Computed values

formula, space group, system, method, remark, result, lab value
SnCu8Ca4GeAs6, I-42m, -, r2SCAN, -, mass per unit volume 6.076 g/cc; mean nearest-neighbour distance 2.574 Å; a-axis lattice constant 5.853 Å; length of lattice vector c 20.89 Å; Sn-site bond length averaged over the 4 nearest neighbours 2.619 Å, -
L10 PtFe, P4/mmm, -, PBEsol, not the ground state, mass per unit volume 15.65 g/cc; mean nearest-neighbour distance 2.642 Å; a-axis lattice constant 2.700 Å; length of lattice vector c 3.653 Å; Fe-site bond length averaged over the 12 nearest neighbours 2.661 Å, "a = 2.722, c = 3.7 Å; PtFe (tetraferroplatinum, tetragonal, P4/mmm): density 15.16 g/cm³"
lead magnesium sulfide (Pb3MgS4), P4/mmm, -, SCAN, -, atomic volume 25 Å³/atom, -
Mg4SnSiO8, P3m1, -, r2SCAN, -, atomic volume 11 Å³/atom, -
SbInO3, Pnma, +1.2% [010]/[001] shear strain, PET-OMAD-S (machine-learned potential), -, total energy per atom referenced to zero strain 0.406 meV/atom; shear stress 0.819 GPa, -
ordered BaZn0.5Mg0.5, Imm2, -, HSE12s+SOC, -, electronic density of states near the Fermi level (within about 0.2 eV) 0.973 states/eV per atom; average Fermi velocity 3.382 10⁵ m/s, -
hafnium tin platinum selenide (HfSnPtSe6), P3m1, -, rSCAN, doubtful: it includes the strain energy of another functional's geometry, formation energy from the elements -0.8 eV/atom, -
lead indium oxide (PbIn2O4), Fd-3m, -, r²SCAN+D3(BJ), doubtful: it includes the strain energy of another functional's geometry, formation energy from the elements -1.7 eV/atom, -
lithium cadmium nitride (Li4CdN2), C2/m, "(0001) biaxial strain, ε = -1.2%", r2SCAN, -, calculated band gap 0.8 eV, -
yttrium copper oxide (Y2CuO4), I4/mmm, -, PBEsol, -, atomic volume 12 Å³/atom, -
Mg2SSe, P3m1, -, PBEsol, -, atomic volume 24 Å³/atom, -
C6H18N8O6S2, P-1, "(001) biaxial strain, ε = -2.4%", SevenNet-0+D3(BJ) (machine-learned potential), -, total energy per atom referenced to zero strain 0.796 meV/atom; average in-plane stress (tensile positive) -0.606 GPa, -
corundum-type Ta2Mg4O9, -, -, LMBJ, -, calculated lowest direct band-gap energy E_dir 6.076 eV, -
Ge6SSeTe4, P-3m1, -, MACE-MPA-0 (machine-learned potential), -, formation energy from the elements -0.1 eV/atom, -
Sn3SeTe2, I4/mmm, -, HSE06, doubtful: it includes the strain energy of another functional's geometry, formation energy from the elements -0.3 eV/atom, -
La4GeAsTe2, P2/m, -, PET-MAD-S 1.6 (machine-learned potential), without LO-TO splitting, highest phonon wavenumber at q = 0 (without LO–TO splitting) 149 1/cm, -